Computed values

Within HSE06 hybrid DFT, Ac3Ga2RhO9 in P-3m1 is found to have a calculated least direct gap of 3.20 eV, a calculated band gap with spin-orbit coupling of 3.18 eV and a calculated least direct gap with spin-orbit coupling of 3.18 eV.

Within r²SCAN+rVV10, CdZnSe2 in Pnma is found to have a calculated least direct gap of 1.11 eV. As measured, CdZnSe2 (alloy, F-43m) has a band gap of 2.1 eV (experimental value quoted from Adachi's 2009 compilation).

Within HSE06 hybrid DFT, BaMn2(PO4)2 in I4_1/acd, No. 142 is found to have a calculated least direct gap of 5.42 eV.

potassium iron protactinium oxide (KFePaO5) in C2/c, No. 15 was studied in HSE06 hybrid DFT, where its calculated least direct gap equals 1.73 eV.

Within HSE06 hybrid DFT, thallium plutonium sulfide (Tl4PuS4) in C2/m, No. 12 is found to have a calculated least direct gap of 1.23 eV.

cesium cadmium manganese chloride (CsCdMnCl6) in C2, No. 5 was studied in HSE06 hybrid DFT, where its calculated least direct gap equals 2.06 eV.

Within HSE06 hybrid DFT, potassium titanium fluoride (K5Ti3F14) in P4/mnc, No. 128 is found to have a calculated least direct gap of 3.15 eV.

C20H14Te2 in C2/c was studied in r²SCAN+rVV10, where its calculated least direct gap equals 2.57 eV and its calculated band gap with spin-orbit coupling equals 2.55 eV.